Calculated properties

* LaAlO3 [I4/mcm], biaxially strained by +2% in the (001) plane: PET-MAD-S 1.6+D3(BJ) (machine-learned potential) volume per atom 11.0 Å3/atom [measured: unstrained LaAlO3 (Pm-3m): volume 11.08 Å³/atom (diffraction)]
* SiO2 [Pna21], under uniaxial strain of -1.5% in the [001] direction: non-SCC DFTB (tight binding) volume per atom 13.7 Å3/atom [measured: unstrained SiO2 (P3221): volume 12.56 Å³/atom (diffraction)]
* PdSe2 [Pa-3], biaxially strained by -0.75% in the (110) plane: LDA volume per atom 18.7 Å3/atom [measured: unstrained PdSe2 (Pbca): volume 21.20 Å³/atom (diffraction)]
* YSc2In2N5 [C2/m]: SevenNet-l3i5 (machine-learned potential) volume per atom 12.8 Å3/atom
* AuScI4 [C2/m]: PET-MAD-S 1.6+D3(BJ) (machine-learned potential) volume per atom 34.0 Å3/atom
* CuCoPtNi [Pmmm], biaxially strained by +0.75% in the (100) plane: PET-OMat-S (machine-learned potential) volume per atom 12.5 Å3/atom
* CoCuAl2 [P4/mmm]: SevenNet-l3i5 (machine-learned potential) (remark: doubtful: it relaxed to a cell whose proportions differ from the given one's by over 8%) volume per atom 12.8 Å3/atom
* Ba2MnNiO6 [P4/mmm]: MACE-MPA-0 (machine-learned potential) volume per atom 13.1 Å3/atom
* ordered GaP0.5As0.5 [P3m1], under uniaxial strain of +1.6% in the [0001] direction: PET-OMat-S+D3(BJ) (machine-learned potential) volume per atom 21.8 Å3/atom
* ordered GaP0.75As0.25 [Amm2]: SevenNet-l3i5 (machine-learned potential) volume per atom 21.4 Å3/atom
* Ag3Cu3Sn2 [Pmm2], biaxially strained by -0.5% in the (100) plane: PET-MAD-S 1.6 (machine-learned potential) volume per atom 16.5 Å3/atom
* Ru11Rh [Amm2]: r2SCAN+D3(BJ) volume per atom 13.4 Å3/atom
* Na2LiTe3 [Cmcm]: PBEsol volume per atom 29.1 Å3/atom
* TlPbI3 [Pm-3m], external pressure of 2 GPa: MACE-MPA-0 (machine-learned potential) volume per atom 46.0 Å3/atom [measured: TlPbI3 (Cmcm) at ambient pressure: volume 40.81 Å³/atom (diffraction)]
* galena (PbS) [Fm-3m], biaxially strained by -0.5% in the (001) plane: LDA volume per atom 24.3 Å3/atom [measured: unstrained PbS (Fm-3m): volume 25.98 Å³/atom (200 K, diffraction)]
* InGaO3 [R-3c]: r2SCAN volume per atom 10.7 Å3/atom [measured: InGaO3 (P63/mmc): volume 11.42 Å³/atom (diffraction)]
* Li2BaTa2O7 [I4/mmm], -0.75% uniaxial strain along [110]: r2SCAN volume per atom 12.0 Å3/atom
* WMo2Si6 [C222], under uniaxial strain of -3% in the [010] direction: PBEsol volume per atom 13.0 Å3/atom
* Ga6P4SbAs [Cm]: PBEsol volume per atom 21.7 Å3/atom
* CdSnPSb [R3m]: RPBE volume per atom 32.9 Å3/atom
* SrSO3 [P21/m]: PBEsol volume per atom 13.9 Å3/atom
* hexagonal BN, under uniaxial strain of +1.5% in the [1-100] direction: GFN1-xTB (tight binding) volume per atom 9.3 Å3/atom [measured: unstrained BN (P63/mmc): volume 9.04 Å³/atom (diffraction)]
* ordered Hg0.5Zn0.5S [P2], under uniaxial strain of +1.2% in the [001] direction: PBEsol volume per atom 19.9 Å3/atom
* Ruddlesden-Popper Sr2ZrO4 [I4/mmm], biaxially strained by -4.5% in the (001) plane: rigid-ion Morse (force field) volume per atom 14.8 Å3/atom